Q: What does BLYP give for fergusonite lanthanum niobate (C2/c, monoclinic)?
A: The low-frequency dielectric constant is 17.6.
In the lab, it shows a static permittivity of 20 (ceramic, at microwave frequency).

Task: estimate the vdW-DF3-opt2 result for CuCsS₆ (P1̄, triclinic).
Answer: atomic volume 24.5 Å^3/atom
Experiment gives it a volume of 25.24 Å³/atom (diffraction).

Q: What does PBE give for cubic double perovskite barium magnesium tungstate?
A: The low-frequency dielectric constant is 24.7.
When it is measured, the static permittivity is 19 (complex perovskite, at microwave frequency).

Task: estimate the PBE+D3 result for corundum-type vanadium(III) oxide.
Answer: longitudinal velocity of sound 8.20 km s⁻¹, v_T 4.37 km s⁻¹ and Debye temperature T_D 677 K
When V2O3 (R-3c) is measured, the longitudinal speed of sound is 7.517 km/s (α-Al2O3 type (trigonal), single crystal, 273 K, Hill average, ultrasonic pulse), the transverse speed of sound is 4.058 km/s (α-Al2O3 type (trigonal), single crystal, 273 K, Hill average, ultrasonic pulse) and the Debye temperature is 621.3 K (α-Al2O3 type (trigonal), single crystal, 273 K, from elastic constants, from Hill average moduli, ultrasonic pulse).

Task: estimate the B3LYP result for europium (Eu) (Im3̄m, cubic).
Answer: Debye temperature T_D 113 K
In experiments on Eu (phase not stated), the Debye temperature is 118 K (from elastic constants, at 0 K).

Q: What does PBE0 give for C15 V₂Zr?
A: The atomic volume is 17.8 Å^3/atom.
Measurements on it find a volume of 17.23 Å³/atom (diffraction).

Q: What does BLYP give for tetragonal silver thiogallate (remark: of the electrons alone, at long wavelengths)?
A: The refraction index is 2.73 and the Δn is 0.0166.
Measurements on it find a refractive index of 2.4 (chalcopyrite) and a size of the birefringence of 0.053 (single crystal, negative (ne < no)).

Q: What does revPBE+D3 give for La4310 (La₄Ni₃O₁₀) (Cmce, orthorhombic)?
A: The atomic volume is 12.1 Å^3/atom.
Experimentally, it has a volume of 12.16 Å³/atom (diffraction).

Task: estimate the r2SCAN+D4 result for rhombohedral arsenic.
Answer: cell length a 3.751 Å and c 10.863 Å
In the lab, it shows a = 3.76, c = 10.555 Å (arsenic structure, 299 K, X-ray diffraction).

Task: estimate the r²SCAN result for NiYGe₃ (Cmmm, orthorhombic).
Answer: longitudinal velocity of sound 5.39 km s⁻¹, v_T 3.17 km s⁻¹ and Debye temperature T_D 398 K
Experiment gives it a Debye temperature of 236 K (from the heat capacity, on a single crystal).

Q: What does BLYP give for BiCu3O2(SeO3)2Cl (Pmmn)?
A: The computed direct band gap is 0.58 eV.

Q: What does HSE06 give for wurtzite GaN (P63mc)?
A: The cell length a is 3.185 Å and the c is 5.177 Å.
When GaN (P63mc) is measured, a = 3.189, c = 5.182 Å (hexagonal, 300 K).

Task: estimate the HISS result for Gd2O3 (Ia-3) (on the r2SCAN structure).
Answer: computed bandgap 5.88 eV
In the lab, it shows a band gap of 5.3 eV (approximate).

Task: estimate the r2SCAN+rVV10 result for hexagonal close-packed zinc.
Answer: bulk modulus B_0 87 GPa
Experiment gives Zn (P63/mmc) a bulk modulus of 59.8 GPa (300 K).

Q: What does HSE06+D3 give for weissbergite (thallium antimony sulfide) (P1̄, triclinic)?
A: The computed direct band gap is 1.69 eV.
Experiment gives TlSbS2 (P-1) a smallest direct gap of 1.69 eV (300 K, reflectivity).

Q: What does rev-vdW-DF2 give for γ-Ni₃₁Si₁₂?
A: The net magnetization is 0.00 Bohr magnetons per atom.

Q: What does HSEsol give for 1T-chromium ditelluride?
A: The enthalpy of formation is -0.37 eV per atom.

Q: What does G₀W₀@r2SCAN give for lithium metasilicate (Li₂SiO₃) (Cmc2₁, orthorhombic) (on the r2SCAN structure)?
A: The computed bandgap is 8.96 eV.

Task: estimate the RPBE result for Ba2ZnSi2O7 (C2/c) (remark: of the electrons alone, at long wavelengths).
Answer: refraction index 1.76 and Δn 0.0268

Q: What does PBEsol give for Al₄BaSe₇ (Pc, monoclinic)?
A: The enthalpy of formation is -1.07 eV per atom.

Q: What does MS2 give for Zn2Mo3O8 (P63mc)?
A: The computed bandgap is 1.92 eV.
When Zn2Mo3O8 (P63mc) is measured, the band gap is 1.75 eV (polar hexagonal A2Mo3O8 (kamiokite type), single crystal, optical transmittance).

Task: estimate the r2SCANh result for CdSb (Pbca).
Answer: atomic volume 29.2 Å^3/atom
When it is measured, the volume is 28.46 Å³/atom (diffraction).

Task: estimate the revPBE result for boron carbide (B₄C) (Cm, monoclinic).
Answer: cell length a 8.816 Å, cell parameter along the b axis 5.630 Å, c 5.081 Å and β angle 118.86 °

Task: estimate the TASK result for HgIn2S4 (Fd-3m) (on the r2SCAN structure).
Answer: computed bandgap 1.53 eV
When it is measured, the band gap is 2.0 eV (spinel, 300 K, direct, optical).